Calculated properties

DFT (PBEsol) predicts that a sheet of SnSe2 has a lattice parameter a of 3.803 Å, an average nearest-neighbor distance ⟨dNN⟩ of 2.709 Å and an out-of-plane distance between the outermost atoms of 3.174 Å.
rSCAN predicts that AuCu3Ge4 (P2/m) (under uniaxial strain of +3% in the [100] direction) has a D(E) averaged from about 0.2 eV below to about 0.2 eV above EF of 0.335 states/eV per atom.
DFT (LDA) gives Sr2ZrNbO6 (P4/mmm) a formation enthalpy of -3.55 eV atom⁻¹.
PBE+U predicts that CuAlSn2O6 (R3) (remark: doubtful) has a D(E) averaged from about 0.2 eV below to about 0.2 eV above EF of 0.056 states/eV per atom.
DFT (PBE) gives HfO2 (P42/nmc) an average electronic part of the relative permittivity of 5.024. As measured, HfO2 (phase not stated) has an electronic permittivity of 4 (refractive index squared).
MEAM (force field) predicts that TiAl2 (Cmmm) (+1.5% uniaxial strain along [001]) has a lowest zone-center optical phonon frequency (negative if imaginary) of 188.2 cm-1.
rSCAN gives InAlSb2 (R3m) a V/N of 32.3 Å3/atom.
hybrid DFT (HSE06) gives Sc2GaN3 (I4/mmm) (under uniaxial strain of -3.6% in the [001] direction) a calculated lowest direct band-gap energy E_dir of 1.514 eV.
DFT (LDA) gives AuGaSeTe (P-6m2) (on the lattice of InGaSeTe) a D(E) averaged from about 0.2 eV below to about 0.2 eV above EF of 0.377 states/eV per atom.
DFT (PBE) predicts that W2IrPt (Pmm2) has a lattice parameter a of 2.779 Å, a b lattice parameter of 4.491 Å, a lattice constant c of 4.914 Å, a volumetric mass density of 20.45 g/cm³ and an average nearest-neighbor distance ⟨dNN⟩ of 2.755 Å.
AM05 predicts that Fe2PBr (R-3m) has an average vF of 1.401 10⁵ m/s and a highest spin moment of any atom of 1.016 μB.
DFT (PBE) predicts that TiOS (Cmmm) has a V/N of 14.4 Å3/atom.
DFT (PBE) predicts that BaSrNb2O6 (P4/mmm) ((001) biaxial strain, ε = -2.25%) (remark: doubtful: it includes the strain energy of another functional's geometry) has a strain energy of 39.77 meV atom⁻¹.
DFT (PBE) gives Mn6FeCu (Pm-3) (remark: doubtful) a V/N of 10.8 Å3/atom.
DFT (PBE) gives a sheet of Hf3S5Te (isotropic in-plane strain of +3%) an IP of 6.10 eV.
DFT (LDA) predicts that Ga3B5N6P2 (P3m1) (remark: doubtful: the gap is so narrow that the bands may be crossed or inverted) has a calculated lowest direct band-gap energy E_dir of 0.028 eV.
MACE-MPA-0 (machine-learned potential) gives AlSb (F-43m) ((111) biaxial strain, ε = +4.5%) a V/N of 31.8 Å3/atom. When unstrained AlSb (F-43m) is measured, the volume is 28.86 Å³/atom (diffraction).
PET-OMAD-S (machine-learned potential) predicts that WMo2Si6 (C222) (-1.5% uniaxial strain along [010]) has a V/N of 13.1 Å3/atom.
GW (G₀W₀@PBE) gives wurtzite LiF (P63mc) ((11-20) biaxial strain, ε = +2%) a calculated lowest direct band-gap energy E_dir of 11.95 eV. Experimentally, unstrained LiF (Fm-3m) has a band gap of 13.7 eV (single crystal, direct).
HSE03 predicts that a sheet of FeI2 (isotropic in-plane strain of +1.2%) (remark: doubtful: this k-mesh is coarse for a metal) has a vacuum work function of 5.26 eV.
DFT (LDA) gives alpha-WB (I41/amd) (-3% biaxial strain in the (001) plane) a D(E) averaged from about 0.2 eV below to about 0.2 eV above EF of 0.290 states/eV per atom and a half-trace of the in-plane stress tensor (compression negative) of -21.06 GPa.
DFT (PBEsol) gives LiBiCr4O8 (I-4m2) (under uniaxial strain of +1.2% in the [100] direction) a CBM effective mass of 0.82 m0.
SCAN gives Si2GeO6 (C222) ((001) biaxial strain, ε = -0.8%) a calculated lowest direct band-gap energy E_dir of 5.271 eV.
PET-MAD-S 1.6 (machine-learned potential) gives GaAl5P6 (Cm) ((100) biaxial strain, ε = +3%) a V/N of 21.1 Å3/atom.
DFT (LDA) predicts that wurtzite GaN has a bulk modulus B0 of 215 GPa. Experimentally, GaN (P63mc) has a bulk modulus of 210 GPa (wurtzite, 300 K, adiabatic, from the measured elastic constants).
PET-OMat-S (machine-learned potential) predicts that CrRu4NbN6 (P-3m1) has a lowest zone-center optical phonon frequency (negative if imaginary) of -206.7 cm-1.
GW (G₀W₀@PBE) gives WMoSe2Te2 (P3m1) (under uniaxial strain of -2.4% in the [1-100] direction) (remark: doubtful) a calculated band gap of 0.84 eV.
DFT (PBEsol) predicts that Cd5HgS3Se3 (P3m1) has a Hill-averaged shear modulus GH of 16.14 GPa, an E_VRH of 44.17 GPa, an elastic stiffness c11 of 82.82 GPa, an elastic stiffness c12 of 44.82 GPa, an elastic stiffness c13 of 40.13 GPa and an elastic stiffness c33 of 88.81 GPa.
DFT (PBE) predicts that CuMnO2 (C2/m) (under uniaxial strain of +0.75% in the [010] direction) (remark: doubtful: the smearing may have much effect on the result) has a total magnetic moment per atom of 1.00 Bohr magnetons per atom.
Stillinger-Weber (force field) predicts that zinc-blende CdTe (F-43m) has a Hill-averaged shear modulus GH of 19.92 GPa, an E_VRH of 51.71 GPa, an E − EWZ of -0.01 meV atom⁻¹, a Poisson's ratio from the Hill-averaged bulk and shear moduli of 0.298, a polycrystalline longitudinal elastic wave velocity vl of 3.435 km s⁻¹ and a transverse elastic wave velocity in the polycrystal of 1.843 km s⁻¹. Experiment gives it a shear modulus of 14 GPa (polycrystal, 298 K), a Young's modulus of 37 GPa (zincblende), a Poisson's ratio of 0.41 (zincblende), a longitudinal speed of sound of 3.35 km/s (zincblende) and a transverse speed of sound of 1.7 km/s (zincblende, 300 K).
rev-vdW-DF2 predicts that CoAgNi (P3m1) (under uniaxial strain of -0.75% in the [0001] direction) (remark: doubtful) has a D(E) averaged from about 0.4 eV below to about 0.4 eV above EF of 1.145 states/eV per atom, a highest spin moment of any atom of 1.717 μB, a strain energy of 0.481 meV atom⁻¹ and a uniaxial normal stress (compression negative) of -1.621 GPa.
PET-MAD-S 1.6 (machine-learned potential) predicts that RbBF4 (P4/mbm) has a formation enthalpy of -2.67 eV atom⁻¹. In the lab, RbBF4 (Pnma) shows a formation enthalpy of -1880 kJ/mol (298.15 K, National Bureau of Standards critical evaluation of thermochemical measurements).